## Pt-Ga-Al compound PtGaAl₄ (I4₁/amd), (110) slab, 8.4 Å film
TASK results
calculated band gap: 0.00 eV

## scheelite-type SrMoO₄, aluminum on the molybdenum site, 1 in 4
DFT-r2SCAN results
substitution energy: 5.33 eV

## TaNb3C4 (Pm-3m), V substituting for Ta, 1 in 4
DFT-PBEsol results
density of states within about 0.4 eV of the Fermi level: 0.368 states/eV per atom

## calcium copper platinum germanide CaCuPtGe₂ (I4̄m2), (100) slab, 6.3 Å film
DFT-PBEsol results
calculated band gap: 0.00 eV

## Ni3Cu3Sn2 (Pmmm), neutral Sn-on-Ni antisite (next to 4 Cu, 4 Ni and 4 Sn), 32-atom cell, from the pure elements
PET-OMat-S (machine-learned potential) results
defect formation energy: 1.49 eV

## Cs₂SnBrCl₃I₂ (Fmm2)
SCAN+rVV10 results
remark: doubtful: it includes the strain energy of another functional's geometry
energy of formation: -1.58 eV/atom

## calcium platinum arsenide CaPtAs (P6̄m2), strontium on the calcium site, 25% Sr
DFT (LDA) results
density of states within about 0.4 eV of the Fermi level: 0.456 states/eV per atom

## CaTaPd6 (P4/mmm)
OFR2 results
remark: doubtful
density of states within about 0.4 eV of the Fermi level: 0.312 states/eV per atom

## CuAgZnSiS4 (I-4)
DFT (LDA) results
remark: doubtful: it includes the strain energy of another functional's geometry
energy of mixing from Cu2ZnSiS4 and Ag2ZnSiS4 in the I-4 structure: -0.916 meV/atom

## HfVS₂Se₂ (C2/m), nanosheet, 1 layer
r²SCAN+D3(BJ) results
work function: 6.03 eV

## Ir-Cu-Al compound Ir₄CuAl₅ (P4/mmm), (110) slab, 8.4 Å film
SevenNet-0 (machine-learned potential) results
surface energy: 1.42 J/m2

## La₆Ge₃I₅ (P1̄), neutral vacancy on the lanthanum sublattice (next to 4 Ge and 2 I), 28-atom cell, from the pure elements
mBEEF results
remark: doubtful: it includes the strain energy of another functional's geometry
defect formation energy: 4.28 eV

## ordered In₀.₅Ga₀.₅P₀.₂₅As₀.₇₅ (Cmm2), cadmium on the indium site, 1 in 8
DFT-r2SCAN results
lattice constant a: 8.182 Å
lattice constant b: 8.223 Å
lattice constant c: 5.891 Å
mean distance from the doped site to its 4 nearest neighbours: 2.588 Å
change in volume per atom: -0.250 %

## Pd-Au-Sn compound PdAu₆Sn (P6̄m2), lead on the tin site, 1 in 6
DFT (LDA) results
density of states within about 0.4 eV of the Fermi level: 0.325 states/eV per atom

## cesium lithium titanium fluoride CsLiTiF₆ (P312), (112̄0) slab, 5.3 Å film
DFT-r2SCAN results
surface energy: 0.22 J/m2

## Co-Ni compound CoNi (P3̄m1), (101̄1) slab, 8.2 Å film
DFT-r2SCAN results
net moment: 1.33 μB/atom

## (112̄0)-oriented SrZrPI surface (R3m), 4.0 Å film
rMS-RPBEl results
ionization energy: 2.42 eV

## Pd6Pt2Zn3Cd (I4mm)
PET-OMat-S (machine-learned potential) results
energy of formation: -0.36 eV/atom

## Hf4FePt (P4/mcc), Os substituting for Fe, 1 in 4
DFT-r2SCAN results
density of states within about 0.4 eV of the Fermi level: 0.938 states/eV per atom

## barium thallium sulfide BaTl₂S₂ (R3̄m), zinc on the thallium site, 1 in 14
rVV10 results
substitution energy: 0.94 eV

## Mg-Ta-Ti-Os compound Mg₃Ta₂TiOs₆ (Cmmm)
LDA (VWN) results
density of states within about 0.4 eV of the Fermi level: 0.742 states/eV per atom

## lithium platinum oxide Li₂PtO₃ (C2/m)
HISS results
calculated band gap: 4.69 eV
experiment: band gap = 2.3 eV (UV-visible reflectance)

## yttrium platinum phosphide YPt₃P (Pm), neutral vacancy on the platinum sublattice (12-fold site), 30-atom cell
GAM results
density of states within about 0.4 eV of the Fermi level: 0.534 states/eV per atom

## (010)-oriented M-type TbTaO₄ surface, 10.9 Å film
DFT-PBEsol results
largest spin moment on one atom: 5.872 μB